VCrP (No. 62); PBE; theoretical band gap 0.00 eV
TiGeSb (No. 62); r2SCAN; theoretical band gap 0.00 eV
Rb$_{2}$SiF$_{6}$ (No. 225); r2SCAN; theoretical band gap 8.28 eV
ordered Mg$_{1.5}$Zn$_{1.5}$N$_{2}$ (No. 155); HSE06; theoretical band gap 1.85 eV
MnTiO$_{3}$-II; PBE+U; theoretical band gap 2.52 eV
Fe5CoB2 (C2/m); r2SCAN; theoretical band gap 0.00 eV
Cs$_{2}$NaVTe$_{4}$ (No. 5); r2SCAN+rVV10; theoretical band gap 0.86 eV
RaThBr$_{6}$ (No. 148); DD-r2SCANH with spin-orbit coupling; theoretical band gap 6.00 eV
Li$_{2}$Ti$_{2}$O$_{5}$ (No. 12); r2SCAN; theoretical band gap 3.24 eV
Co$_{8}$O$_{9}$ (No. 8); r2SCAN+U; theoretical band gap 0.79 eV
Cs$_{2}$CaMgF$_{6}$ (No. 225); HSE06; theoretical band gap 9.38 eV
RbNa2AuS2 (C2/m); HSE06; theoretical band gap 3.16 eV
I (No. 68); r2SCAN+D3; theoretical band gap 0.00 eV [lab value: I (phase not stated): band gap = 1.3 eV (approximate)]
Cs2CdI2Cl2 (I4/mmm); HSEsol; theoretical band gap 3.40 eV
CuPt-ordered InGaP2 (R3m); r2SCAN+rVV10; theoretical band gap 1.11 eV [lab value: band gap = 1.8 eV (spontaneously ordered sample, approximate value)]
ScGaTe3 (P3m1); HSE06; theoretical band gap 0.76 eV
Rb$_{2}$CuAuBr$_{6}$ (No. 12); DD-r2SCANH with spin-orbit coupling; theoretical band gap 1.33 eV
Si$_{2}$O$_{3}$F$_{2}$ (No. 122); DD-r2SCANH; theoretical band gap 12.93 eV
NaCu2NbS4 (Ama2); HSE06; theoretical band gap 2.58 eV
Ba2CrF6 (P-1); PBEsol; theoretical band gap 1.06 eV
KTbTe$_{4}$ (No. 125); HSE06 (remark: 4f levels left out); theoretical band gap 0.68 eV
LiCaF3 (Cmcm); HSE06; theoretical band gap 9.70 eV
LiLuGeO$_{4}$ (No. 82); HSE06; theoretical band gap 5.76 eV
LaPO4 (I41/a); r2SCAN; theoretical band gap 5.03 eV [lab value: LaPO4 (P21/c): optical gap = 8.0 eV (host exciton creation energy near 10 K)]